Calculated properties

1. La2GaAlO6 in R-3, #148, point defect Hg_Ga, 1-in-4 replacement: PBE lattice constant a 5.577 Å, lattice constant c 13.49 Å, mean distance from the doped site to its 6 nearest neighbours 2.238 Å, change in volume per atom 3.854 %
2. PtCuAl4 in I422, Si substituting for Al, 1 in 16: PBEsol lattice constant a 6.071 Å, lattice constant c 4.959 Å, mean distance from the doped site to its 15 nearest neighbours 2.963 Å, change in volume per atom -0.529 %
3. In2PAs in Pmn21, #31, point defect Se_As, 1-in-8 replacement: r²SCAN lattice constant a 4.259 Å, lattice constant b 7.408 Å, lattice constant c 6.943 Å, mean distance from the doped site to its 4 nearest neighbours 2.744 Å, change in volume per atom 1.214 %
4. SnSiO4 in P2, #3, point defect Sb_Sn (site 2 of 2), 1-in-6 replacement: PBE lattice constant a 5.310 Å, lattice constant b 5.656 Å, lattice constant c 9.879 Å, mean distance from the doped site to its 4 nearest neighbours 1.985 Å, change in volume per atom -0.668 %
5. hcp Hf in P63/mmc: PBE lattice constant a 3.201 Å, lattice constant c 5.058 Å; vs experiment: a = 3.188, c = 5.044 Å (hcp (A3), 293 K)
6. B6P in R-3m, #166, point defect Si_B (next to 5 B and 1 P), 1-in-24 replacement: r²SCAN lattice constant a 6.066 Å, lattice constant c 12.02 Å, mean distance from the doped site to its 6 nearest neighbours 2.001 Å, change in volume per atom 4.208 %
7. WMoS3Se in P3m1, #156, point defect Ta_Mo, 1-in-4 replacement: r2SCAN+D3(BJ) lattice constant a 3.229 Å, lattice constant c 12.37 Å, mean distance from the doped site to its 6 nearest neighbours 2.436 Å, change in volume per atom 0.498 %
8. chalcopyrite ZnGeAs2 in I-42d, #122, point defect Cu_Zn, 12.5% Cu doping: r²SCAN lattice constant a 5.643 Å, lattice constant c 11.24 Å, mean distance from the doped site to its 4 nearest neighbours 2.365 Å, change in volume per atom -0.789 %
9. B11 TiAg in P4/nmm, Hf substituting for Ti, 12.5% Hf: PBEsol lattice constant a 2.903 Å, lattice constant c 8.023 Å, mean distance from the doped site to its 12 nearest neighbours 2.889 Å, change in volume per atom 1.950 %
10. LuScO3 in P3m1, #156, point defect Ti_Sc, 1-in-6 replacement: LDA lattice constant a 3.422 Å, lattice constant c 5.484 Å, mean distance from the doped site to its 4 nearest neighbours 1.982 Å, change in volume per atom -0.743 %
11. HfZr2CN2 in Immm, #71: PBE lattice constant a 3.262 Å, lattice constant b 4.611 Å, lattice constant c 9.811 Å
12. MoSeS in P-3m1, #164, point defect Sb_S (site 2 of 2), 1-in-12 replacement: r2SCAN+D3(BJ) lattice constant a 3.251 Å, mean distance from the doped site to its 3 nearest neighbours 2.749 Å, change in volume per atom 1.300 %
13. ScSnSbTe4 in R3m, #160: rev-vdW-DF2 lattice constant a 4.280 Å, lattice constant c 41.62 Å
14. CuSi2P3 in P3m1, #156: PBE lattice constant a 3.742 Å, lattice constant c 9.068 Å, density 3.211 g/cm³, mean distance to the nearest neighbour 2.243 Å, shortest distance between two atoms 2.173 Å
15. In6AlP3Sb4 in Cm, #8, point defect Zn_In (site 4 of 6), 1-in-18 replacement: PBEsol lattice constant a 7.507 Å, lattice constant b 4.329 Å, lattice constant c 25.36 Å, mean distance from the doped site to its 4 nearest neighbours 2.517 Å, change in volume per atom -1.423 %
16. AgCu2Al in Cmmm, #65, point defect Pd_Cu, 1-in-16 replacement: PBE lattice constant a 5.572 Å, lattice constant b 7.116 Å, lattice constant c 2.886 Å, mean distance from the doped site to its 12 nearest neighbours 2.757 Å, change in volume per atom 0.744 %
17. SnSTe in P3m1, #156, point defect As_S (site 1 of 2), 1-in-8 replacement: PBE+D3(BJ) lattice constant a 3.891 Å, lattice constant c 11.96 Å, mean distance from the doped site to its 3 nearest neighbours 2.776 Å, change in volume per atom -1.355 %
18. Ba3Cd2Sb4 in C2/m: PBE lattice constant a 18.14 Å, lattice constant b 4.921 Å, lattice constant c 7.841 Å, density 5.750 g/cm³, mean distance to the nearest neighbour 3.138 Å, β of the conventional cell 112.0 °; vs experiment: a = 17.835, b = 4.867, c = 7.684 Å (120 K, X-ray diffraction, on the paper's own axes)
19. chalcopyrite CuInSe2 in I-42d, #122, point defect Al_In, 1-in-8 replacement: PBEsol lattice constant a 5.746 Å, lattice constant c 11.53 Å, mean distance from the doped site to its 4 nearest neighbours 2.438 Å, change in volume per atom -1.612 %
20. ZrNiGeSi in Pm, #6, point defect Sb_Si (4-fold site), 25% Sb doping: PBEsol lattice constant a 6.155 Å, lattice constant b 3.104 Å, lattice constant c 6.733 Å, mean distance from the doped site to its 4 nearest neighbours 2.563 Å, change in volume per atom 4.458 %
21. chalcopyrite MgGeP2, point defect Sb_Mg, 1-in-8 replacement: PBE lattice constant a 5.892 Å, lattice constant c 10.59 Å, mean distance from the doped site to its 4 nearest neighbours 2.704 Å, change in volume per atom 1.882 %
22. alpha-GaN, point defect O_N, doped with 12.5% oxygen and biaxially strained by +2% in the (0001) plane: PBEsol lattice constant a 3.245 Å, lattice constant c 5.202 Å, mean distance from the doped site to its 4 nearest neighbours 2.024 Å, change in volume per atom 1.286 %
23. WSn2 in P6222, #180: r²SCAN lattice constant a 5.201 Å, lattice constant c 7.484 Å, density 11.97 g/cm³, mean distance to the nearest neighbour 2.907 Å, shortest distance between two atoms 2.907 Å
24. Sr3As2O8 in R-3m, #166: r²SCAN lattice constant a 5.589 Å, lattice constant c 20.07 Å
25. LaPt5 in P6/mmm, #191, point defect Ba_La, 25% Ba doping: r²SCAN lattice constant a 5.460 Å, lattice constant c 4.386 Å, mean distance from the doped site to its 18 nearest neighbours 3.411 Å, change in volume per atom 0.932 %
26. TaNb5As3P3 in C2, #5, point defect Se_P (next to 6 Nb), 1-in-9 replacement: PBEsol lattice constant a 4.787 Å, lattice constant b 11.50 Å, lattice constant c 7.544 Å, mean distance from the doped site to its 6 nearest neighbours 2.594 Å, change in volume per atom 0.586 %
27. epsilon-CoSi: PBE lattice constant a 4.429 Å, density 6.654 g/cm³, mean distance to the nearest neighbour 2.316 Å, shortest distance between two atoms 2.316 Å; vs experiment: a = 4.444 Å (cubic chiral B20 (FeSi type), single crystal, 300 K, single-crystal X-ray diffraction), density 6.56 g/cm³ (300 K)
28. Mo4S5Se3 in P3m1, #156, point defect Fe_Mo (site 3 of 4), 25% Fe doping: rev-vdW-DF2 lattice constant a 3.210 Å, lattice constant c 24.75 Å, mean distance from the doped site to its 6 nearest neighbours 2.337 Å, change in volume per atom -2.094 %
29. Nb2Rh5Cu2Al5 in P4mm, #99, point defect Sn_Al (site 4 of 5), 20% Sn doping: PBEsol lattice constant a 2.932 Å, lattice constant c 22.99 Å, mean distance from the doped site to its 8 nearest neighbours 2.767 Å, change in volume per atom 3.479 %
30. Co4GeSi3 in R3, Ni substituting for Co (next to 6 Co, 1 Ge and 6 Si), 12.5% Ni: PBEsol lattice constant a 6.255 Å, lattice constant c 7.731 Å, mean distance from the doped site to its 13 nearest neighbours 2.541 Å, change in volume per atom 0.517 %
31. TiGe2O6 in C2: PBEsol lattice constant a 9.524 Å, lattice constant b 4.985 Å, lattice constant c 5.780 Å, density 3.500 g/cm³, mean distance to the nearest neighbour 1.754 Å, β of the conventional cell 91.48 °
32. GeSiO4 in Cmmm, #65, point defect Ga_Ge, 1-in-4 replacement: PBE lattice constant a 6.129 Å, lattice constant b 6.256 Å, lattice constant c 2.809 Å, mean distance from the doped site to its 6 nearest neighbours 1.956 Å, change in volume per atom 1.244 %